At the PBEsol level, ordered Al$_{0.5}$Ga$_{0.5}$P [P-4m2] shows a V/N of 20 Å^3/atom. At the LDA (VWN) level, a 2D sheet of ordered W$_{0.5}$Mo$_{0.5}$Te$_{2}$ shows a density of states N(E) averaged over approximately E$_{F}$ ± 0.2 eV of 0.167 states/eV per atom. At the PET-MAD-S 1.6 (machine-learned potential) level, Cs$_{2}$MgH$_{2}$F$_{2}$ [I4/mmm] (under uniaxial strain of +3% in the [001] direction, other dimensions fixed) shows an E$_{strained}$ − E$_{unstrained}$ of 1.403 meV/atom and a uniaxial stress σ (positive in tension) of 0.727 GPa. According to vdW-DF2, FeNi3 [P4/mmm] has a density of states N(E) averaged over approximately E$_{F}$ ± 0.2 eV of 1.129 states/eV per atom, an avg. Fermi velocity v$_{F}$ of 2.831 10⁵ m/s, a spin polarization near the Fermi level of -70.44 % and a maximum site-projected spin moment of 2.572 μ_B. Measurements on FeNi3 (Pm-3m) find an ordered moment of 2.97 μB (for Fe, neutron diffraction). According to PBE, FeCo2Ni [P4/mmm] (remark: doubtful) has a density of states N(E) averaged over approximately E$_{F}$ ± 0.2 eV of 0.903 states/eV per atom and an avg. Fermi velocity v$_{F}$ of 3.175 10⁵ m/s. According to PET-MAD-S 1.6 (machine-learned potential), WSe$_{3}$ [P4/nmm] has a C$_{44}$ of 6.55 GPa. According to LDA, W2In2PGe [Amm2] has a formation energy of 0.1 eV per atom. At the RPBE level, AlN [P63/mmc] (started as P63/mmc) shows a formation energy of -0.7 eV per atom. As measured, AlN (wurtzite, P63mc) has a formation enthalpy of -318.4 kJ/mol (300 K).